DFT results

Ba2Sb2O5 (Pnma, #62)
functional: DFT-r2SCAN
atomic volume: 20.9 Å3/atom

Sc-Zn-Ga compound ScZn11Ga (C2/m, #12)
functional: DFT-r2SCAN
atomic volume: 14.9 Å3/atom

Sr2Cu4Ge3Sb (P-4m2, #115)
functional: DFT-r2SCAN
atomic volume: 19.4 Å3/atom

hafnium indium sulfide Hf6In2S (Fm-3m, #225)
functional: DFT-r2SCAN
atomic volume: 21.5 Å3/atom

LaNiO3 (Imma)
functional: r²SCAN+U
atomic volume: 11.4 Å3/atom
experimental value: LaNiO3 (R-3c): volume = 11.30 Å³/atom (diffraction)

Ca3Au9Ga2 (Pnnm)
functional: DFT-r2SCAN
atomic volume: 20.4 Å3/atom

barium magnesium cobalt oxide BaMg30CoO32 (P4/mmm, #123)
functional: r²SCAN+U
atomic volume: 9.8 Å3/atom

scandium hafnium sulfide ScHfS3 (P2_1/m, #11)
functional: DFT-r2SCAN
atomic volume: 21.0 Å3/atom

Ag-Au-Zn compound Ag5AuZn4 (C2/m, #12)
functional: DFT-r2SCAN
atomic volume: 16.7 Å3/atom

calcium magnesium nickel antimonide Ca2MgNi4Sb3 (P-4m2, #115)
functional: DFT-r2SCAN
atomic volume: 19.1 Å3/atom

Ti6ZnTe2 (P-62m)
functional: DFT-r2SCAN
atomic volume: 17.9 Å3/atom

nickel tin arsenide Ni2SnAs (Pmmn, #59)
functional: DFT-r2SCAN
atomic volume: 15.4 Å3/atom

Pd-Au-Sn compound Pd3AuSn2 (P-3m1, #164)
functional: DFT-r2SCAN
atomic volume: 17.3 Å3/atom

calcium dysprosium arsenide Ca3DyAs3 (Cc, #9)
functional: r²SCAN+rVV10
atomic volume: 24.6 Å3/atom

sodium plutonium hafnium sulfide Na4PuHf3S8 (R-3m, #166)
functional: DFT-r2SCAN
atomic volume: 20.4 Å3/atom

ZrPd7As2 (I4/mmm)
functional: DFT-r2SCAN
atomic volume: 16.5 Å3/atom